1. FeCo2Pt (space group #47): MACE-MPA-0 (machine-learned potential) VRH shear modulus G 73.55 GPa, modulus of elasticity (Hill average) 195.3 GPa, ν_VRH 0.328, vL (polycrystal) 4.861 km s⁻¹, shear sound speed (polycrystalline) 2.460 km s⁻¹, θD^el 352.9 K
2. HfPtSe4 (space group #12): PBE+D3(BJ) avg. interlayer spacing 6.027 Å
3. chalcopyrite lithium gallium diselenide, (110) slab, 10.4 Å thick layer: r²SCAN IP 6.28 eV
4. BaTe, (110) film, about 10 Å thick: HSE06@PBE IP 4.49 eV
5. lead disulfide (PbS2) (space group #140), (100) slab, 6.1 Å thick layer: PET-MAD-S 1.6 (machine-learned potential) γ_surf 0.37 J m⁻²
6. TiWSi4 (space group #38), (010) slab, 6.7 Å thick layer: PET-OMAD-S (machine-learned potential) γ_surf 2.07 J m⁻²
7. CdCl2 (space group R-3m), Sb substituting for Cd, 25% Sb: GGA-PBE total spin magnetic moment of the cell 1 μ_B, maximum site-projected spin moment 0.335 μ_B
8. ThMn2Ge2 (space group #139), (100) slab, 8.0 Å thick layer: GGA-PBEsol N(E) within ~0.2 eV of EF 0.756 states/eV per atom, electron spin polarization in an energy window around EF -14.16 %, maximum site-projected spin moment 2.480 μ_B
9. scheelite-type CaMoO4 (space group I41/a), (001) surface, 5.7 Å film: MACE-MPA-0 (machine-learned potential) γ_surf 0.45 J m⁻²
10. trimagnesium diphosphide (Mg3P2) (space group #164), (11-20) slab, 8.3 Å thick layer: PBE0@PBE CBM depth below vacuum 2.84 eV
11. BaZn2 (space group Imma): GGA-PBE enthalpy of formation -0.18 eV/atom
12. ZrSnS4 (space group #10), freestanding sheet, layer count 3: HSE CBM depth below vacuum 6.28 eV
13. Ca2SeTe (space group #160), (11-20) slab, 7.1 Å thick layer: HSE06@PBE calculated band gap 3.02 eV
14. Al3InPAs3 (space group #38), neutral As-on-In antisite, 32-atom supercell, elemental reference states: GGA-PBE (remark: doubtful: it includes the strain energy of another functional's geometry) defect formation enthalpy ΔHf 1.65 eV
15. Sc2H3F3 (space group #155), Cl on the F site, substitution level 1/12: SevenNet-l3i5 (machine-learned potential) substitutional energy 2.61 eV
16. In3Te4 (space group Fd-3m), neutral In vacancy (4-fold site), 28-atom cell, In-rich: GGA-PBEsol defect formation enthalpy ΔHf 0.13 eV
17. B2 ScAg: MACE-MPA-0 (machine-learned potential) volume per atom 20.4 Å3/atom; vs lab value: volume 19.86 Å³/atom (diffraction)
18. Sr2Cu6P5 (space group #69), Cl on the P site (site 3 of 3), substitution level 1/10: r²SCAN lattice parameter along the a axis 5.667 Å, b lattice parameter 5.669 Å, unit-cell parameter c 27.23 Å, mean dopant–neighbour distance over the 5 closest atoms 2.819 Å, relative change in mean atomic volume 6.506 %
19. Nb3AsP2 (space group #44): GGA-PBE N(E) within ~0.4 eV of EF 0.288 states/eV per atom
20. NiAg3In8 (space group P422): LDA N(E) within ~0.4 eV of EF 0.420 states/eV per atom
21. ThCr2Si2-type BaCo2As2, (101) slab, 3.8 Å thick layer: LDA (remark: doubtful: it includes the strain energy of another functional's geometry) γ_surf 1.23 J m⁻²
22. Ta2AsP (space group Imm2), (010) surface, 8.5 Å film: GGA-PBE N(E) within ~0.2 eV of EF 0.660 states/eV per atom
23. In3GaSe4 (space group #156): PBE+D3(BJ) lattice parameter along the a axis 3.960 Å, unit-cell parameter c 16.55 Å
24. rock-salt ytterbium(II) sulfide, (001) slab, 17.0 Å thick layer: SCAN (remark: 4f levels left out) IP 5.25 eV
25. CaAl2C2 (space group #10), (110) slab, 7.5 Å thick layer: RPBE N(E) within ~0.2 eV of EF 0.285 states/eV per atom
26. LuBa2Cu3O6 (space group #123): r²SCAN+rVV10 (remark: doubtful) N(E) within ~0.4 eV of EF 0.327 states/eV per atom
27. diamond cubic elemental tin, (311) slab, H-terminated 10.0 Å slab: GGA-PBE IP 4.82 eV
28. NaInOS (space group #25), neutral In-on-Na antisite, 32-atom supercell: GGA-PBE largest atomic shift in the host crystal 0.075 Å
29. As4P (space group #8), neutral As vacancy (site 3 of 8), 30-atom supercell: PBE+D3(BJ) N(E) within ~0.4 eV of EF 0.263 states/eV per atom
30. InGaSe2 (space group #156), P on the Se site (site 3 of 4), 25% P substitution: HSE06+D3(BJ) (remark: doubtful) total spin magnetic moment of the cell 0.125 μ_B, maximum site-projected spin moment 0.043 μ_B
31. cubic Laves phase CaAl2, Pb on the Al site, substitution level 1/32: AM05 N(E) within ~0.4 eV of EF 0.489 states/eV per atom
32. Ni2MnFe (space group #123), (110) slab, 5.6 Å thick layer: GGA-PBE maximum site-projected spin moment 3.867 μ_B